Calculated properties

Pt₂RhSc (P4/mmm, #123), +2% strain applied along the [100] axis; r2SCAN; volume 15.5 Å³/atom
BaPdHgGa (R3m); HSE06; volume 26.4 Å³/atom
GaLaNi (C2/m, #12); r2SCAN; volume 20.4 Å³/atom; vs experimental value: GaLaNi (P21/c): volume = 20.64 Å³/atom (diffraction)
Zn3InAlS6 (R3); PBEsol; volume 21.0 Å³/atom
F₆PbRu (R3̄, #148); r2SCAN; volume 15.8 Å³/atom
N₃Sr₃Ta (Cmcm, #63); MACE-MPA-0 (machine-learned potential); volume 19.8 Å³/atom
In4B2P3As3 (P3m1), at 4 GPa; PET-OMat-S (machine-learned potential); volume 21.4 Å³/atom
KRbSe (F-43m); HSE06; volume 41.0 Å³/atom
Na₆OTe₂ (Fm3̄m, #225); HSE06; volume 25.0 Å³/atom
Li₃S₄Sb (P4̄3m, #215); r2SCAN; volume 21.7 Å³/atom
B₂FeO₆Tl (R3̄, #148); HSE06 (remark: not the ground state); volume 10.1 Å³/atom
CaSb₂SnZn (Cmc2₁, #36); HSE03; volume 28.1 Å³/atom